{"formula": "copper indium telluride", "sg": "C2/m, #12", "case": "ε_biax = -0.5% in the (100) plane", "xc": "PBE+D4", "volume [Å³/atom]": 24.4, "lab value": "unstrained CuInTe2 (I-42d): volume 29.33 Å³/atom (diffraction)"}
{"formula": "MnSnSe3", "sg": "R3, #146", "case": "+1% uniaxial deformation along [0001]", "xc": "MACE-MPA-0 (machine-learned potential)", "volume [Å³/atom]": 25.0}
{"formula": "Y2ScAlO6", "sg": "P-6m2, #187", "case": "ε_biax = -0.5% in the (0001) plane", "xc": "MACE-MPA-0 (machine-learned potential)", "volume [Å³/atom]": 12.9}
{"formula": "Cs", "sg": "Im-3m", "case": "+3% biaxial strain in the (111) plane", "xc": "r2SCAN", "density of states within about 0.2 eV of the Fermi level [states/eV per atom]": 1.165, "mean Fermi velocity [10⁵ m/s]": 5.962}